Calculated properties

| formula | symmetry | case | method | remark | result | experiment |
|---|---|---|---|---|---|---|
| MnCuTe2 | P-3m1 | - | r2SCAN meta-GGA | - | magnetic moment 1.01 μB/atom | - |
| orthorhombic NbMo | Cmmm, no. 65 | - | SevenNet-0 (machine-learned potential) | - | volume 17.0 Å³/atom | - |
| PbCd5Se6 | P3m1 | - | DFT (PBE) | - | lattice constant a 4.410 Å; lattice constant c 22.38 Å; density 5.475 g/cm³; mean distance to the nearest neighbour 2.707 Å; shortest distance from Pb to its first shell of neighbours 2.910 Å; longest distance from Pb to its first shell of neighbours 3.130 Å | - |
| monoclinic Pd<sub>2</sub>Ag<sub>7</sub>Cu<sub>3</sub>Sn<sub>4</sub> | Pm, no. 6 | -1.2% uniaxial strain parallel to [001] | PET-OMat-S (machine-learned potential) | - | volume 17.7 Å³/atom | - |
| monoclinic Hf<sub>2</sub>ZrGeO<sub>8</sub> | P2, no. 3 | - | DFT (PBE) | - | formation energy -2.97 eV/atom | - |
| MoAl | Cmme | - | r2SCAN meta-GGA | - | volume 15.5 Å³/atom | - |
| CdTe | P63/mmc | - | DFT (PBE) | - | mean Fermi velocity 4.469 10⁵ m/s | - |
| orthorhombic HfSn<sub>3</sub>O<sub>8</sub> | C222, no. 21 | - | DFT (PBEsol) | - | volume 13.8 Å³/atom | - |
| cubic LuLaFe<sub>4</sub> | F-43m, no. 216 | - | DFT (PBE) | - | magnetic moment 1.29 μB/atom | - |
| orthorhombic WNb<sub>2</sub> | Fmmm, no. 69 | - | SevenNet-0 (machine-learned potential) | - | lowest optical phonon at the zone centre (negative if imaginary) 76.33 cm⁻¹ | - |
| zinc-blende gallium(III) nitride | - | - | DFT (PBE) | - | mean electronic relative permittivity 6.120 | electronic permittivity 5.35 (zinc blende, single crystal, 300 K) |
| hexagonal molybdenum monophosphide | - | - | DFT (PBE) | - | density of states within about 0.2 eV of the Fermi level 0.405 states/eV per atom; mean Fermi velocity 6.030 10⁵ m/s | - |
| ScCo3B2 | P6/mmm | - | DFT (PBEsol) | - | volume 9.9 Å³/atom | volume 10.27 Å³/atom (diffraction) |
| tetragonal Ti<sub>2</sub>Ag | I4/mmm, no. 139 | - | DFT (PBEsol) | without LO-TO splitting | highest zone-center phonon 300 cm-1 | - |
| In6AlP3Sb4 | Cm | at 0.5 GPa | PET-OMAD-S (machine-learned potential) | - | volume 29.4 Å³/atom | - |
| monoclinic In<sub>5</sub>AlP<sub>6</sub> | Pm, no. 6 | - | DFT (PBE) | - | volume 25.4 Å³/atom | - |
| hexagonal MoReTe<sub>4</sub> | P-6m2, no. 187 | at p = 6 GPa | DFT (PBE) | doubtful: the k-mesh, or the interpolation on it, may be too coarse | density of states at the Fermi level 0.661 states/eV per atom | - |
| CdZnTe2 | P-4m2 | - | PET-OMat-S+D3(BJ) (machine-learned potential) | - | volume 31.3 Å³/atom | - |
| CuAu-I ordered InGaAs<sub>2</sub> | - | - | DFT-LDA | doubtful | elastic constant C44 44.40 GPa; Poisson's ratio (Hill average) 0.289; Vickers hardness (empirical estimate) 4.833 GPa; longitudinal speed of sound in a polycrystal 4.398 km/s; transverse speed of sound in a polycrystal 2.394 km/s; elastic Debye temperature 272.4 K | - |
| Mn6AlBSb | P-6 | - | PET-OMat-S (machine-learned potential) | - | volume 12.7 Å³/atom | - |
| WSiC2 | Cm | -0.5% uniaxial strain along [100] | r2SCAN meta-GGA | - | longest distance from C to its first shell of neighbours 2.165 Å; mean transverse strain 0.137 % | - |
| monoclinic Al<sub>2</sub>SiO<sub>5</sub> | C2/c, no. 15 | - | rigid-ion Morse (force field) | - | energy relative to the P-1 structure 89.23 meV/atom | - |
| CuBaGaF6 | P312 | - | PET-MAD-S 1.6 (machine-learned potential) | - | volume 15.9 Å³/atom | - |
| Hg4SeTe2S | Aem2 | -1.5% biaxial strain in the (001) plane | DFT (PBEsol) | - | energy relative to the unstrained cell 1.679 meV/atom; mean in-plane stress, positive in tension -0.586 GPa | - |